Calculated properties

| compound | space group | system | method | remark | result | experiment |
|---|---|---|---|---|---|---|
| CaBeAsH | P3m1, #156 | cell parameters taken from SrBeAsH | HSE | - | theoretical direct band gap 3.124 eV | - |
| Ca3Cd2Cu2As4 | P-3m1, #164 | - | HISS | - | theoretical direct band gap 1.319 eV | - |
| RbAg3Te2 | P-3m1, #164 | under biaxial strain of -0.8% in the (0001) plane | DFT-LDA | doubtful: it relaxed to a cell whose proportions differ from the given one's by over 8% | theoretical direct band gap 1.716 eV | - |
| SnO | Pca21 | at 4 GPa | HSE | doubtful: the cell's symmetry or starting geometry may have kept it from a lower structure | theoretical direct band gap 2.235 eV | SnO (P4/nmm) at ambient pressure: smallest direct gap = 2.5 eV |
| TlYS2 | R3m, #160 | cell parameters taken from CsYS2 | HSE | - | theoretical direct band gap 3.418 eV | - |
| NaAlSbH | P63mc | on the lattice of NaAlAsH | DD-PBE0 | - | theoretical direct band gap 3.379 eV | - |
| NaBeP | P63/mmc, #194 | - | r²SCAN | - | theoretical direct band gap 2.316 eV | - |
| AlBP2 | P3m1 | +1.5% uniaxial strain along [1-100] | HSE | - | theoretical direct band gap 1.948 eV | - |
| In2Ga5P7 | R3m, #160 | - | GGA-PBEsol | - | theoretical direct band gap 0.860 eV | - |
| CaCdZn2S4 | Amm2, #38 | +0.75% [100] uniaxial strain | r2SCAN+D4 | - | theoretical direct band gap 2.188 eV | - |
| rocksalt AlN | - | ε_biax = +1% in the (001) plane, all other strains zero | LC-ωPBE | - | theoretical direct band gap 12.76 eV | AlN (F-43m): smallest direct gap = 5.93 eV (film, spectroscopic ellipsometry) |
| NaBaAs | F-43m, #216 | - | SCAN0 | - | theoretical direct band gap 3.005 eV | - |
| SrAl2TiO6 | R-3, #148 | - | HSE | - | theoretical direct band gap 5.176 eV; hole conductivity effective mass (directional harmonic mean) 1.007 m_0 | - |
| GaAl2B2N5 | Imm2, #44 | pressurized to 4 GPa | revTPSS | - | theoretical direct band gap 2.796 eV | - |
| Al2O3 | R3m, #160 | ε_biax = +3% in the (0001) plane, all other strains zero | r²SCAN | - | theoretical direct band gap 4.434 eV | unstrained Al2O3 (sapphire, R-3c): band gap = 9.0 eV (300 K) |
| InGaSTe2 | Cc | -1% biaxial strain in the (001) plane | TPSSh | - | theoretical direct band gap 1.983 eV | - |